DFT results

Within DFT (PBEsol), Co5Pd3 (R3m) (spins ferromagnetic) is found to have a V/N of 12.2 Å³ per atom.

MnCu3Zn4 (P4/mmm) (+0.75% biaxial strain in the (100) plane) was studied in r2SCAN meta-GGA (remark: doubtful), where its V/N equals 13.1 Å³ per atom.

Within DFT (PBEsol), PbGeSi (P-3m1) is found to have a V/N of 26.0 Å³ per atom.

Within SOGGA, lithium cyanide (LiCN) (Cc, no. 9) (at 0.5 GPa) is found to have a V/N of 13.7 Å³ per atom. In experiments on LiCN (Pnma) at ambient pressure, the volume is 17.69 Å³/atom (diffraction).

Within DFT (PBEsol), Pb3Sn3Se4Te2 (C2/m, no. 12) is found to have a V/N of 29.1 Å³ per atom.

Ti3Fe2Pt (P4/mmm, no. 123) was studied in PET-OMat-S (machine-learned potential), where its V/N equals 13.9 Å³ per atom.

Within r2SCAN+SOC, RhCuZn4 (C2/m, no. 12) is found to have a V/N of 13.2 Å³ per atom.

W2Ru7Co (P3m1, no. 156) was studied in SevenNet-0 (machine-learned potential), where its V/N equals 14.4 Å³ per atom.

Within HISS+SOC, Ni2Ge (P-62m) is found to have a V/N of 11.5 Å³ per atom.

LiNbIrAl (F-43m) was studied in DFT (PBEsol), where its V/N equals 14.3 Å³ per atom.

wurtzite cadmium sulfide (P63mc, no. 186) (+1% uniaxial strain along [1-100]) was studied in DFT (PBEsol), where its V/N equals 24.9 Å³ per atom. Experimentally, unstrained CdS (P63mc) has a volume of 25.12 Å³/atom (diffraction).

Within rigid-ion Morse (force field), B2 magnesium oxide (at 12 GPa) is found to have a V/N of 8.4 Å³ per atom. As measured, MgO (Fm-3m) at ambient pressure has a volume of 9.34 Å³/atom (296 K, diffraction).